First-principles data

Within MACE-MPA-0 (machine-learned potential), Sr2ZrSnO6 (Amm2) is found to have a shear modulus (Hill average) of 52.53 GPa, a Young's modulus (Hill average) of 139.4 GPa, a Poisson's ratio (Hill average) of 0.327, a longitudinal speed of sound in a polycrystal of 6.056 km/s, a transverse speed of sound in a polycrystal of 3.071 km/s and an elastic Debye temperature of 421.8 K. Within SevenNet-0 (machine-learned potential), HfZrW<sub>2</sub>Cr<sub>2</sub> (No. 44) (remark: without LO-TO splitting) is found to have a highest zone-center phonon of 198 cm-1. IrCo<sub>5</sub> (No. 12) (+0.5% uniaxial strain along [100]) was studied in GGA-PBEsol, where its lattice constant a equals 8.333 Å, its lattice constant b equals 2.536 Å, its lattice constant c equals 6.967 Å, its density equals 12.10 g/cm³, its mean distance to the nearest neighbour equals 2.445 Å and its shortest distance from Ir to its first shell of neighbours equals 2.528 Å. Within GGA-PBE, CsO<sub>3</sub>Cl (No. 160) (-0.75% biaxial strain in the (11-20) plane) is found to have a lowest optical phonon at the zone centre (negative if imaginary) of 57.95 cm⁻¹, a mean electronic relative permittivity of 2.391 and a long-wavelength refractive index (mean over directions) of 1.546. Experiment gives unstrained CsO3Cl (R3m) a refractive index of 1.508 (powder, at 589 nm, along c, grain immersion in white light). Within PET-OMAD-S (machine-learned potential), ordered Sn<sub>0.25</sub>Si<sub>0.75</sub> (No. 156) (+1.6% uniaxial strain along [11-20]) is found to have a lowest optical phonon at the zone centre (negative if imaginary) of 64.15 cm⁻¹. Within GGA-PBE, SnSb (No. 194) is found to have a formation energy of 0.0 eV/atom. GeHf<sub>3</sub>O<sub>8</sub> (No. 12) was studied in HSE03, where its theoretical smallest direct gap equals 3.684 eV. Within GGA-PBE, Ca2TiMoO6 (Fm-3m, No. 225) is found to have a density of 4.405 g/cm³, a mean distance to the nearest neighbour of 2.121 Å, a lattice constant a of 7.843 Å and a mean distance from the Ca site to its 12 nearest neighbours of 2.773 Å. Within MACE-MPA-0 (machine-learned potential), FeNiB (No. 8) (remark: without LO-TO splitting) is found to have a highest zone-center phonon of 520 cm-1. KLiTaNbO<sub>6</sub> (No. 146) was studied in HSE06@PBE, where its theoretical smallest direct gap equals 4.587 eV. Within r²SCAN, Fe<sub>2</sub>Co<sub>3</sub>MnNi<sub>2</sub> (No. 47) is found to have a magnetic moment of 1.9 μB/atom. BaPbHf<sub>2</sub>O<sub>6</sub> (No. 107) was studied in r²SCAN, where its volume equals 14 Å³/atom.